DFT results

monoclinic La4As2SbBi (P2/m), Lu atom occupying a La lattice site (next to 3 As, 2 Bi and 1 Sb), 1 out of 16 / PBEsol / D(E) averaged from about 0.4 eV below to about 0.4 eV above E_F 0.232 states/eV per atom
orthorhombic Mn-Fe-Co compound MnFe3Co (Imm2), (010)-oriented surface, 7.0 Å thin film / r²SCAN (remark: doubtful: the result may owe much to the strain of another method's geometry) / total magnetic moment per atom 2.69 Bohr magnetons per atom
PbCd3Se4 (Cm) / HSE06 / E_form -0.65 eV per atom
monoclinic Hf2S3Te (C2/m), freestanding sheet, 3-layer / rev-vdW-DF2 (remark: doubtful) / E_vac − E_CBM 5.23 eV
rhombohedral BaHfP2 (barium hafnium phosphide) (R-3m), (11-20)-oriented surface, 7.8 Å thin film / PET-OMat-S (machine-learned potential) / surface energy σ 0.68 J/m^2
orthorhombic Sr2MgAu4Ge3 (strontium magnesium gold germanide) (C222), Sn atom occupying a Ge lattice site (4-fold site), 1 out of 9 / r²SCAN / substitutional energy -0.35 eV
monoclinic V4FeGe3 (vanadium iron germanide) (C2/c), Os atom occupying a Fe lattice site, 1 out of 4 / r²SCAN (remark: doubtful: the cells may be in different spin or electronic states, so their differences needn't come from the stated change) / spin polarization near the Fermi level 0.03 % / cell spin magnetic moment 8.945 Bohr magnetons
rhombohedral Ge7Si6C3 (R3m) / LDA / D(E) averaged from about 0.4 eV below to about 0.4 eV above E_F 0.120 states/eV per atom
Y2Au (Pnma) / r²SCAN / E_form -0.74 eV per atom
tetragonal V-Al compound V5Al3 (I-4m2), (100)-oriented surface, 5.5 Å thin film / HSE06 (remark: doubtful: it includes the strain energy of another functional's geometry) / surface energy σ 2.52 J/m^2
orthorhombic Ge3Si (Pmc21), neutral Si-on-Ge antisite (site 3 of 3), 32 atoms per supercell / LDA / calculated E_LUMO − E_HOMO 0.017 eV
tetragonal UCu2Si2 (uranium copper silicide) (I4/mmm), (100)-oriented surface, 3.9 Å thin film / r²SCAN (remark: doubtful: the cell isn't fully relaxed) / surface energy σ 1.75 J/m^2
orthorhombic Ni-Au-Cu-Sn compound NiAu4Cu3Sn4 (Pmmm), neutral Sn-on-Cu antisite (site 3 of 3), pure-element reservoirs, 24-atom supercell / r²SCAN+SOC (remark: doubtful: it includes the strain energy of another functional's geometry) / formation enthalpy 1.27 eV
orthorhombic NpSi (neptunium silicide) (Cmcm) / PBEsol / calculated E_g 0.00 eV
tetragonal Pt4GaSi (platinum gallium silicide) (P4/mmm), neutral Si vacancy, pure-element reservoirs, 24-atom supercell / PBEsol / formation enthalpy 3.84 eV
rhombohedral AlBN2 (R3m), (11-20)-oriented surface, 8.5 Å thin film / HSE06 / calculated lowest direct bandgap 3.852 eV
orthorhombic Zr3Rh2PdAl2In (Amm2) / MS-PBEl / V/N 17.9 Å³ per atom
NaHg2GaO4 (I-42m) / MACE-MPA-0+D3(BJ) (machine-learned potential) / arithmetic mean of the Voigt and Reuss shear moduli 15.93 GPa / Young's modulus E in the Hill approximation 44.59 GPa / C11 95.65 GPa / C12 67.09 GPa / C13 70.00 GPa / C33 72.93 GPa
hexagonal Sc3GaO (scandium gallium oxide) (P63/mmc), (10-10)-oriented surface, 15.8 Å thin film / r²SCAN / work function φ 3.97 eV
tetragonal Y-Pd-Cu compound Y5PdCu4 (P4/mmm), neutral Pd vacancy, 40 atoms per supercell / r²SCAN / D(E) averaged from about 0.4 eV below to about 0.4 eV above E_F 0.669 states/eV per atom
monoclinic Co-Cu-Al compound CoCu2Al4 (Cm) / r²SCAN / V/N 13.2 Å³ per atom
cubic AgBC4N4 (P-43m) / B1WC / calculated E_g 5.95 eV
cubic GeP2 (Pa-3) / TASK / D(E) averaged from about 0.4 eV below to about 0.4 eV above E_F 0.198 states/eV per atom
orthorhombic Ti2RuCoSi2 (titanium ruthenium cobalt silicide) (Pmn21), (010)-oriented surface, 12.2 Å thin film / HISS / calculated E_g 0.00 eV
monoclinic AgGaOS (P21/c), (001)-oriented surface, 14.6 Å thin film / r²SCAN / calculated lowest direct bandgap 1.865 eV
wurtzite InP (P63mc) / r²SCAN / V/N 25.7 Å³ per atom; vs lab value: InP (F-43m): volume 25.41 Å³/atom (diffraction)
Ni3In (P63/mmc), Na substituting for In, 1 in 6 / HSE06 (remark: doubtful: the cell isn't fully relaxed) / D(E) averaged from about 0.4 eV below to about 0.4 eV above E_F 0.269 states/eV per atom / spin polarization near the Fermi level -16.17 % / cell spin magnetic moment 13.83 Bohr magnetons / largest local spin magnetic moment μ_spin 0.929 Bohr magnetons
monoclinic Sc5Si6 (scandium silicide) (P2/m), Hf atom occupying a Sc lattice site (site 2 of 3), 1 out of 20 / PET-MAD-S 1.6 (machine-learned potential) / substitutional energy 0.10 eV
orthorhombic Pd2Ni3GeSi3 (Amm2) / PBEsol (remark: without LO-TO splitting) / ω_max(Γ) 369 cm-1
MgPSe3, sheet / PBEsol / E_vac − E_CBM 3.92 eV
tetragonal TaVSi2As2 (P4mm), neutral As-on-Si antisite, 24 atoms per supercell / r²SCAN / D(E) averaged from about 0.4 eV below to about 0.4 eV above E_F 0.270 states/eV per atom
hexagonal Mg-Zr compound Mg3Zr4 (P63/m), neutral Zr vacancy (next to 3 Mg and 9 Zr), 28 atoms per supercell / r²SCAN / average outward displacement of the defect's nearest neighbors 0.004 Å / max. displacement of host atoms 0.112 Å